Calculated properties

| Compound | Symmetry | System | experiment | Functional | Remark | Result |
|---|---|---|---|---|---|---|
| KBiO2 | C2/c | - | - | an optimally tuned hybrid (PBE-based) | - | tuned short-range exact-exchange mixing parameter 21.2 %; spatial spread of the Wannier orbital on which the hybrid functional is tuned 1.17 Å² |
| Y5Ag2Bi | I4/mcm | - | - | r²SCAN+rVV10 | - | ΔH_f -0.45 eV atom⁻¹ |
| Pt2InSe3 | P-3m1 | (0001) surface | - | r²SCAN | - | ionisation energy 4.80 eV |
| Y5CuTe4 | I4/m | - | - | r²SCAN+rVV10 | - | calculated band gap 0.00 eV |
| CdI2-type SiS2 | P-3m1 | interstitial Cu | - | a hydrogen-like model (on r²SCAN+rVV10's band mass) | a hydrogen-like estimate | donor level below the CBM 0.06 eV |
| YTa2N4 | Cmcm | - | - | GGA-PBEsol | - | G-modulus 162 GPa; Young modulus 405 GPa |
| Ba2SnSb3 | Pnma | - | - | r²SCAN+rVV10 | - | average volume per atom 35.8 A^3/atom |
| Tm3HfN4 | Cmmm | neutral N vacancy | - | r²SCAN | 4f moments left out | M_tot(with vacancy) − M_tot(pristine) 0.00 μB |
| Lu2CoRu3 | R-3m | - | - | r²SCAN | - | magnetization M 0.14 μB per atom |
| elpasolite Cs2LiYCl6 | Fm-3m | - | volume 28.82 Å³/atom (diffraction) | r²SCAN | - | average volume per atom 28.9 A^3/atom |
| BaHf(BO3)2 | R-3c | - | - | r²SCAN | - | magnetization M 0.00 μB per atom |
| ZrNbN2 (210) | P4/mmm | - | - | r²SCAN | - | γ_surf 1.79 J m-2 |
| K8Pb3HgCl16 | C2/m | - | - | r²SCAN+rVV10 | - | incompressibility 22 GPa |
| CoAsP (100) | P2_1/c | - | - | RPBE | - | DFT-RPBE adsorption energy E_ads of N 1.47 eV |
| InSb15Br48 | Cm | (31-1) surface | - | r²SCAN+rVV10 | - | γ_surf 0.17 J m-2 |
| CrFe4 | Fmmm | (013) surface | - | r²SCAN | - | γ_surf 2.44 J m-2 |
| RhAlSi (010) | P2_1/m | - | - | r²SCAN | - | γ_surf 1.34 J m-2 |
| AgCd8Sb15 | C2 | - | - | r²SCAN+rVV10 | - | ΔH_f 0.03 eV atom⁻¹ |
| Pb31FeSe32 | Fmm2 | - | - | r²SCAN+rVV10 | - | ΔH_f -0.65 eV atom⁻¹ |
| wurtzite MgSe (21-30) | P6_3mc | - | - | r²SCAN+rVV10 | - | γ_surf 0.61 J m-2 |
| PtSe | P4_2/mmc | - | - | r²SCAN | - | density ρ 10.51 g/cm^3; energy above the lowest-energy combination of other phases 17 meV/atom; crystal binding energy relative to isolated atoms 4.48 eV atom⁻¹ |
| ScMoO4 | C2/m | - | - | an optimally tuned hybrid (PBE-based, with a spin-orbit correction) | - | min. direct gap minus E_g (optimally tuned hybrid DFT) 0.15 eV |
| FeCo2B | Pnma | - | - | the RPA on formation and cohesion (on r²SCAN's orbitals) | from ferromagnetic hcp Co | formation energy in the random phase approximation -0.18 eV atom⁻¹ |
| Sc2ZnN | P4/nmm | - | - | r²SCAN | - | ΔH_f -1.14 eV atom⁻¹ |